r2SCAN meta-GGA run on TaP [I41md], ε_biax = -1.6% in the (001) plane finished: calculated band gap = 0.00 eV; vs measured: unstrained TaP (I41md): band gap = 0 eV (metallic, no gap)
SCAN+rVV10 run on TlGaO2Cl2 [C2/c] finished: calculated band gap = 1.95 eV
HSE12s run on InGa5BN7 [R3m] finished: calculated band gap = 2.08 eV
r2SCAN+SOC run on V3Mo2 [R-3m] finished: calculated band gap = 0.00 eV
HSE06 hybrid DFT run on Au2Cu2SnSb [I4mm], ε_biax = -2% in the (001) plane finished: calculated band gap = 0.00 eV
HSE06 hybrid DFT run on PtTe [Cmcm] finished: calculated band gap = 0.00 eV; vs measured: PtTe (orthorhombic): band gap = 0 eV (a metal, no gap)
rev-vdW-DF2 run on AlIn3 [P63/mmc] finished: calculated band gap = 0.00 eV
MVS run on Pd5Ge2Si3 [P4/mmm] finished: calculated band gap = 0.00 eV
HSE06+D3(BJ) run on SnPt2S2Te4 [C2/m] finished: calculated band gap = 0.00 eV
HSE06 hybrid DFT run on Ag2B2TeSe3 [C2] finished: calculated band gap = 2.18 eV
HSE12s run on TaNi2Cu [I-4m2], on the lattice of ZrNi2Cu finished: calculated band gap = 0.00 eV
TM run on Zr2Co2Ag [Immm], ε_biax = +1.5% in the (001) plane finished: calculated band gap = 0.00 eV
HSE06 hybrid DFT run on Mo2SbP [Pmn21] finished: calculated band gap = 0.00 eV
PBE0 run on anatase HfO2, ε = +2% along [001], all other strain components zero finished: calculated band gap = 6.89 eV; vs measured: unstrained HfO2 (phase not stated): band gap = 5.6 eV
evGW0@r2SCAN run on SiC [P-6m2] finished: calculated band gap = 2.66 eV; vs measured: SiC (phase not stated): band gap = 3.0 eV (indirect)
HSE06 hybrid DFT run on TaRuCo [P63/mmc], under uniaxial strain of -3% in the [0001] direction finished: calculated band gap = 0.00 eV
HSE06+D3(BJ) run on Sb4Se4Br3Cl [Cm] finished: calculated band gap = 1.38 eV
TASK run on Ba2SeTe [R-3m], lattice fixed to that of Pb2SeTe finished: calculated band gap = 2.09 eV
r2SCAN meta-GGA run on Ag2SnSTe2 [Cmc21] finished: calculated band gap = 0.17 eV
r2SCAN meta-GGA run on InAl3N3P [Pm], ε_biax = -2.25% in the (001) plane (remark: doubtful: the gap is so narrow that the bands may be crossed or inverted) finished: calculated band gap = 0.08 eV
HSE06 hybrid DFT run on YOs2P2 [I4/mmm] finished: calculated band gap = 0.00 eV
HSE06 hybrid DFT run on NbPd2Al [P4/mmm] finished: calculated band gap = 0.00 eV
GW (G0W0@r2SCAN) run on Cu2SiO3 [Cmc21] finished: calculated band gap = 2.83 eV
DFT-LDA run on Cd2Zn2S3Se [Cmm2], under uniaxial strain of +3.6% in the [010] direction finished: calculated band gap = 0.95 eV
PBE0 run on KLuO2 [P63/mmc] finished: calculated band gap = 6.07 eV
HSE06 hybrid DFT run on NaO3 [P21], -1% uniaxial strain along [001] (remark: doubtful: it relaxed to a cell whose proportions differ from the given one's by over 8%) finished: calculated band gap = 0.00 eV
PBEsol+SOC run on PtCdAg2 [P4mm] finished: calculated band gap = 0.00 eV
HISS run on MnAu2Ga [Fm-3m], +2.4% uniaxial strain along [110], other dimensions held finished: calculated band gap = 0.00 eV
DFT (PBEsol) run on W3Mo3Al2C4 [P-3m1] finished: calculated band gap = 0.00 eV
r2SCAN meta-GGA run on SrCa2Cd3O6 [C2/m] finished: calculated band gap = 2.01 eV
PBEsol+SOC run on GaAl2As3 [I-4m2], +1% uniaxial strain along [001] finished: calculated band gap = 1.12 eV
HSE06 hybrid DFT run on ErMnIr4 [F-43m] (remark: not the ground state) finished: calculated band gap = 0.00 eV